Simulation summary

1. monoclinic Mg2CrF6 (P2/m, monoclinic): r2SCAN+U volume 13.1 Å³ per atom
2. triclinic Mn10Fe10B19 (P1, triclinic): DFT-r2SCAN volume 8.3 Å³ per atom
3. rhombohedral SrMnF6 (R-3m, rhombohedral): DFT-r2SCAN volume 12.4 Å³ per atom
4. tetragonal GdPt2Si2 (I4/mmm, tetragonal): DFT-r2SCAN volume 17.3 Å³ per atom; vs expt.: GdPt2Si2 (P4/nmm): volume 17.17 Å³/atom (diffraction)
5. hexagonal close-packed rhenium: DFT-PBE volume 14.9 Å³ per atom; vs expt.: volume 14.71 Å³/atom (diffraction)
6. NaCa2IO6 (P21/c): DFT-r2SCAN volume 12.6 Å³ per atom
7. AgTe3 (Im-3m): HSEsol volume 27.3 Å³ per atom; vs expt.: AgTe3 (R3m): volume 28.44 Å³/atom (diffraction)
8. G-phase Mn6Ni16Si7: DFT-r2SCAN volume 11.6 Å³ per atom; vs expt.: volume 11.96 Å³/atom (diffraction)